How well do first-principles methods describe NaBa2Cu3O6 (Fmmm)?

Volume. Calculations give 14.36 Å³/atom with r2SCAN. Measurements give 14.46 Å³/atom (diffraction).